Computed values

Within PBE, a neutral Nb vacancy (next to 1 C and 5 N) in Nb5CN4 in I4/m (30-atom cell) is found to have an average outward relaxation of the first-neighbor shell around the defect of -0.008 Å and a greatest distance moved by any host atom of 0.169 Å.

An indium dopant on a hafnium site in Hf2TiS6 in P-3m1, trigonal (25% In-doped) was studied in HSE06 (remark: doubtful: the moment doesn't fit the electron count, so bands are partly filled on this k-mesh), where its computed HOMO-LUMO gap equals 0.000 eV, its net spin magnetization integrated over the cell equals 0.750 Bohr magnetons and its largest atomic spin magnetic moment equals 0.273 Bohr magnetons.

Within LDA, the GaAlNAs(11-20) surface in P3m1, trigonal (t_film = 7.2 Å) (remark: doubtful: it includes the strain energy of another functional's geometry) is found to have a surface energy per unit area of 0.27 J/m².

Within RPBE, WS3 in Imma is found to have a DOS within ~0.4 eV of E_F of 0.522 states/eV per atom.

InGaN2 in P3m1, trigonal was studied in PBE (remark: doubtful), where its computed widest gap in the density of states around E_F equals 0.230 eV. In experiments on In0.5Ga0.5N (alloy, wurtzite, P63mc), the band gap is 1.75 eV (film, 295 K, optical absorption).

BiSb5Se3Te6 in Cm, monoclinic was studied in PET-OMAD-S+D3(BJ) (machine-learned potential), where its ΔH_f equals -0.20 eV atom⁻¹.

Zr substituting for Sc (site 1 of 2) in Sc3In2N5 in C2/m (1 in 9) was studied in PBE, where its ΔE_sub equals 0.84 eV.

Zn4S2SeTe in Cm, monoclinic was studied in PET-MAD-S 1.6+D3(BJ) (machine-learned potential), where its V/N equals 22.0 Å³ per atom.

Within PBE, platinum diarsenide in P-3m1, trigonal is found to have a V/N of 19.0 Å³ per atom. Experiment gives PtAs2 (Pa-3) a volume of 17.70 Å³/atom (diffraction).

Within optB88-vdW, a 2D form of dibismuth tritelluride in R-3m, rhombohedral (1 ML) is found to have a CBM depth below vacuum of 4.53 eV. As measured, Bi2Te3 (R-3m) has an electron affinity of 5.2 eV.

Within PBEsol, AlGa3O6 in Cm, monoclinic is found to have a mean separation ⟨d⟩ between gallium and its 4 closest neighbors of 1.884 Å.

A neutral copper monovacancy in L12 CuPt3 (supercell of 32 atoms) was studied in PBE, where its average outward relaxation of the first-neighbor shell around the defect equals -0.031 Å and its greatest distance moved by any host atom equals 0.031 Å.